Computed values

At the DFT (PBEsol) level, Pt4Co (I4/mmm) (magnetic moments reversed on every other (001) plane) shows a volume of 14.2 Å³ per atom. According to r2SCAN meta-GGA, Ta3Nb3In2 (I4mm) has a volume of 18.8 Å³ per atom. According to PET-MAD-S 1.6 (machine-learned potential), AlIrNbLi (P-42m) ((100) plane strained biaxially by -0.8%) has a volume of 14.6 Å³ per atom. At the r2SCAN meta-GGA level, AlIrSrO6 (P-31c) shows a volume of 13.3 Å³ per atom. According to PET-OMat-S (machine-learned potential), AgGaS2 (P3m1) has a volume of 19.5 Å³ per atom. Measurements on AgGaS2 (I-42d) find a volume of 21.30 Å³/atom (diffraction). According to vdW-DF-cx, Nb2N (diniobium nitride) (I41/amd) has a density of states within about 0.2 eV of the Fermi level of 0.517 states/eV per atom. At the DFT (PBEsol) level, SnCu2SrSb2 (P-3m1) shows a lowest optical phonon at the zone centre (negative if imaginary) of 32.00 cm⁻¹. According to r2SCAN meta-GGA, MoO3-II (P21/m) (-1.5% biaxial strain in the (001) plane) has a median energy of the optical transitions of 5.882 eV. According to DFT (PBEsol), In3AlP4 (Cmmm) has a calculated band gap of 0.00 eV. Measurements on In3AlP4 (alloy, P63mc) find a band gap of 2.05 eV (nanostructure, 300 K, cathodoluminescence). At the r2SCAN meta-GGA level, H4PbNCl3 (R3) shows a formation energy of -0.88 eV per atom. According to r2SCAN meta-GGA, VCoGe (Pnma) has a volume of 12.6 Å³ per atom. According to DFT (PBEsol), Ba3ZnO4 (R-3c) has a volume of 18.1 Å³ per atom. According to r2SCAN meta-GGA, Pb3P2Se6 (P-3) (uniaxial [1-100] strain of +1%) has an electron effective mass of 0.43 electron masses. At the r2SCAN+D3(BJ) level, CdSe (cadmium selenide) (R-3m) (keeping the CdTe lattice) shows an elastic constant C44 of 1.64 GPa. At the BEEF-vdW level, PbCa3S4 (Cmmm) shows a formation energy of -1.85 eV per atom. At the DFT-LDA level, rock-salt SnTe (Fm-3m) shows a volume of 30.5 Å³ per atom. Experimentally, SnTe (Fm-3m) has a volume of 31.45 Å³/atom (diffraction).